Calculations on Au2PbSnO4 (P-3m1) with PBE yield a volume of 17.7 Å³/atom.
With PBEsol, we obtain for TaWMo2As4 (Pmm2, #25) (with the lattice vectors of TaWMo2P4) a density of states within about 0.4 eV of the Fermi level of 0.444 states/eV per atom.
With PBE, we obtain for gallium(III) phosphide (GaP) (R-3m, #166) (-2.4% (10-10) biaxial strain, out-of-plane dimension fixed) (remark: doubtful) a mean electron mass of 0.27 m_e. In experiments on GaP (F-43m), the electron mass is 0.25 m_e (n-type, cyclotron mass, B along [100], pulsed-field cyclotron resonance).
With GW (G0W0@PBEsol), we obtain for Cu2AlGaO4 (P-3m1, #164) (-3% (0001) biaxial strain, out-of-plane dimension fixed) a calculated smallest direct gap of 3.324 eV.
Calculations on H2TaNbO6 (R3) with LDA (remark: doubtful: it includes the strain energy of another functional's geometry) yield an energy of formation of -2.10 eV/atom.
Calculations on Ga4SbAs3 (P-43m) with PBE yield a volume of 25.5 Å³/atom.
With GLLB-SC, we obtain for orthorhombic magnesium germanium nitride (under uniaxial strain of +1% in the [010] direction) a mean electron mass of 0.28 m_e.
With PW91, we obtain for CSi2O6 (C222, #21) a calculated band gap of 6.05 eV.
With SevenNet-0 (machine-learned potential), we obtain for LiNO3 (R-3c) a bulk modulus of 40 GPa. As measured, it has a bulk modulus of 40 GPa.
Calculations on SiGe (P63/mmc) with MACE-MPA-0 (machine-learned potential) yield an energy of formation of 0.35 eV/atom.
Calculations on Sn5Ge6Si3 (R3m, #160) with PET-OMat-S+D3(BJ) (machine-learned potential) yield a bulk modulus of 51 GPa.
With PBEsol, we obtain for GeSiO4 (Cmmm, #65) (under 6 GPa) a volume of 8.4 Å³/atom.
Calculations on SrCaFeNbO6 (F-43m, #216) with PBE (remark: doubtful: the run may have ended in a false, metastable or unconverged electronic or spin state) yield a lattice constant a of 7.857 Å, a density of 5.101 g/cm³, a mean distance to the nearest neighbour of 2.117 Å, a shortest distance from Ca to its first shell of neighbours of 2.778 Å and a longest distance from Ca to its first shell of neighbours of 2.778 Å.
With r²SCAN+D3(BJ), we obtain for vulcanite copper(II) telluride a volume of 22.4 Å³/atom. When it is measured, the volume is 22.45 Å³/atom (diffraction).
Calculations on rutile tantalum dioxide (P42/mnm, #136) with PBE yield a density of 9.839 g/cm³, a mean distance to the nearest neighbour of 2.023 Å, a lattice constant a of 4.999 Å, a lattice constant c of 2.876 Å and a mean distance from the Ta site to its 6 nearest neighbours of 2.065 Å. Experimentally, it has a density of 10 g/cm³ (tetragonal, 298 K) and a = 4.709, c = 3.065 Å (tetragonal).
With PBE, we obtain for BaSrFeBiO6 (F-43m, #216) (remark: not the ground state; doubtful) a density of states within about 0.2 eV of the Fermi level of 0.070 states/eV per atom and a spin polarisation near the Fermi level of -70.63 %.